Q: What does DFT-r2SCAN give for SrMg4Ga2 (space group Cmmm)?
A: The shear modulus is 29 GPa and the elastic modulus is 72 GPa.

Q: What does r2SCAN+rVV10 give for MnSb2Se4 (space group C2/m)?
A: The calculated density is 5.58 g/cc, the energy above the convex hull of competing phases is -2 meV atom⁻¹ and the cohesive energy per atom is 3.31 eV/atom.

Task: estimate the ensemble Monte Carlo (on r2SCAN's valleys corrected by HSE06, with an input set by hand) result for CuMg2InS4 (space group I-42m) (bands: hse06, direction: fastest, kelvin: 600, field: 100, length: 50, screening: 0.0239) (remark: with an input chosen by hand).
Answer: transient electron drift velocity averaged over the initial 50 nm at 100 kV/cm and 600 K 1.66 10⁷ cm/s and MC-simulated electron mobility μ_n along the applied field at T = 600 K 340 cm2/V·s

Q: What does DFT-r2SCAN give for the (11-20) surface of Ba5Cr5O14 (space group P-3m1)?
A: The electron work function is 3.68 eV.

Task: estimate the DFT-r2SCAN result for AgMg2GaTe4 (space group I-42m).
Answer: a-axis lattice thermal conductivity at 300 K (r2SCAN, phonon BTE) 2.75 W/m-K, κ_L along b at 300 K (r2SCAN, phonon BTE) 2.75 W/m-K, κ_L along c at 300 K (r2SCAN-BTE) 2.73 W/m-K, Λ at κ_cum/κ_L = 0.5 (r2SCAN phonon BTE, 300 K) 102.9 nm, isotope-pure κ_ph at T = 300 K, averaged over directions (BTE, r2SCAN) 2.78 W/m-K and proportion of heat-carrying phonon scattering due to four-phonon interactions in an r2SCAN BTE calculation at 300 K 22.0 %

Task: estimate the DFT-HSE06 result for Cu2HgSiTe2Se2 (space group C2).
Answer: calculated smallest direct band-gap energy E_g,dir 0.84 eV, calculated density 6.28 g/cc and energy above the convex hull of competing phases 22 meV atom⁻¹

In the lab, AgAuF4 (I4/mcm) shows a volume of 15.12 Å³/atom (diffraction).
Task: estimate the PBE0 result for silver tetrafluoroaurate (AgAuF4) (space group I4/mcm).
Answer: mean atomic volume 15.8 Å³ per atom

Task: estimate the DFT-PBEsol result for La2HgC2 (space group I4/mmm).
Answer: net magnetization 0.00 μB per atom

Q: What does Boltzmann equation in r2SCAN+U give for chromium niobate (CrNbO4) (space group C2/m) (remark: without scattering by spins)?
A: The lattice thermal conductivity anisotropy κ_max/κ_min at 300 K (r2SCAN+U, BTE) is 1.75, the lattice thermal conductivity along the least conductive direction at 300 K (BTE, r2SCAN+U) is 11.99 W/m-K and the mean phonon thermal conductivity κ_ph at 300 K calculated using r2SCAN with a Hubbard U correction is 15.59 W/m-K.

Task: estimate the derived from displacements and Berry phases for the dielectric response (r2SCAN) result for Gd2ZnTiO6 (space group P2_1/c).
Answer: lowest polar phonon frequency 100 1/cm

Q: What does optB86b-vdW give for AlS (space group P63/mmc)?
A: The calculated band gap E_g is 1.41 eV.

Q: What does DFT-r2SCAN give for the (110) surface of Ge19Sb4I4 (space group P-43n) (remark: may be polar)?
A: The surface energy σ is 0.73 J/m2.